Computed values

| compound | symmetry | case | method | remark | calculated smallest direct gap [eV] | lab value |
|---|---|---|---|---|---|---|
| PdTi2Te3Se3 | R3 | - | rVV10 | doubtful: the gap is so narrow that the bands may be crossed or inverted | 0.365 | - |
| InAl3P2Sb2 | P-4m2 | - | mBEEF | - | 1.615 | - |
| Bi3SbO2Se4 | Cm | - | HSE06 | - | 1.771 | - |
| B4PAs2Sb | R3m | +1% biaxial strain in the (11-20) plane | PBEsol | - | 1.562 | - |
| LiO | C2/m | -2.4% uniaxial strain along [010] | HSE06 | - | 5.048 | unstrained LiO (P63/mmc): optical gap = 3.0 eV (powder, 295 K, UV/Vis diffuse reflectance) |
| tetragonal perovskite PbBaO3 | - | +2% biaxial strain in the (100) plane | r2SCAN | - | 0.229 | - |
| AlAgS2 | R-3m | - | DD-RSH-CAM | - | 3.450 | AlAgS2 (chalcopyrite, I-42d): band gap = 3.13 eV |
| CuAu-ordered InCuS2 | P-4m2 | - | HSE12s | - | 1.352 | InCuS2 (chalcopyrite, I-42d): band gap = 1.55 eV |
| HfSi5C6 | R3 | +3% biaxial strain in the (0001) plane, other dimensions held | DSH | - | 3.229 | - |
| InLiTe2 | R-3m | - | HSE06 | - | 0.578 | InLiTe2 (chalcopyrite, I-42d): band gap = 1.46 eV |
| hexagonal BN | - | -2.4% biaxial strain in the (0001) plane | TASK | - | 6.465 | BN (hexagonal (layered), P63/mmc): smallest direct gap = 6.42 eV (film, 300 K, photocurrent excitation spectroscopy) |
| Zn4CdMgSe2Te4 | C222 | +1.2% shear strain between [100] and [010] | AM05 | - | 1.089 | - |
| MgAs2 | I4122 | at 3 GPa | mBEEF | - | 1.491 | - |
| Ba4Zn2SbAsBi2 | Cm | - | r2SCAN+D3(BJ)-ATM | - | 0.469 | - |
| ordered Hg0.5Zn0.5Se | Pmn21 | - | HSE06 | - | 0.862 | - |
| TiSiC2 | P-4m2 | -2% uniaxial strain along [001] | HSE06 | - | 1.163 | - |